Q: What does B3PW91 give for the point defect Pb(Ta) in LiNbO3-type LiTaO3 (substituted fraction x = 1/8)?
A: The calculated widest gap near the Fermi level is 3.459 eV, the calculated gap between filled and empty levels is 0.000 eV, the net spin moment of the cell is 1 μB and the largest spin moment on one atom is 0.162 μB.
As measured, undoped LiTaO3 (R3c) has a band gap of 4.7 eV.

Q: What does optPBE-vdW give for InGaAl3P5 (Imm2, orthorhombic)?
A: The calculated band gap is 1.66 eV.

Q: What does HSE06 give for the point defect Ca(Ba) in Ba3Nb4O12 (Im-3m, cubic) (substituted fraction x = 1/6) (remark: doubtful)?
A: The density of states within about 0.4 eV of the Fermi level is 0.149 states/eV per atom.

Task: estimate the r2SCAN result for ScInTe2 (R3m, rhombohedral).
Answer: lattice constant a 4.196 Å and lattice constant c 24.50 Å

Q: What does r2SCAN+D3(BJ) give for the neutral point defect Vac(Ta) in Zr5TaC2N4 (P-6m2, hexagonal) (48-atom supercell, elemental reference states)?
A: The formation energy is 4.12 eV.

Task: estimate the PBEsol result for Sc2SbSe (Pnma, orthorhombic).
Answer: volume 22.5 Å³ per atom

Q: What does r2SCAN give for RbNa5As2 (010) (Immm, orthorhombic) (slab thickness = 8.9 Å)?
A: The ionization energy is 2.64 eV.

Task: estimate the GFN1-xTB (tight binding) result for the neutral point defect Vac(Ge) (site 13 of 13) in SnGe13C2 (Cm, monoclinic) (48-atom supercell) (remark: doubtful: a label or description may not fit the structure that was computed).
Answer: density of states within about 0.4 eV of the Fermi level 0.184 states/eV per atom

Task: estimate the PBEsol result for Al3GaSb3As (R3m, rhombohedral) (remark: doubtful: the gap is so narrow that the bands may be inverted).
Answer: electron effective mass 0.12 electron masses

Task: estimate the HSE06 result for Hg2Zn3S4Se (100) (I-4m2, tetragonal) (slab thickness = 7.9 Å).
Answer: ionization energy 6.22 eV

Q: What does MACE-MPA-0 (machine-learned potential) give for Sc4RhInGa2 (R-3m, rhombohedral) (remark: without LO-TO splitting)?
A: The highest zone-center phonon is 209 cm⁻¹.

Q: What does optPBE-vdW give for CrNiP (Pnma, orthorhombic) (remark: not the ground state)?
A: The magnetic moment is 0.42 μB per atom.
In experiments on it, the saturation moment per atom is 0.272 μB (polycrystal, 4.2 K, SQUID magnetometry).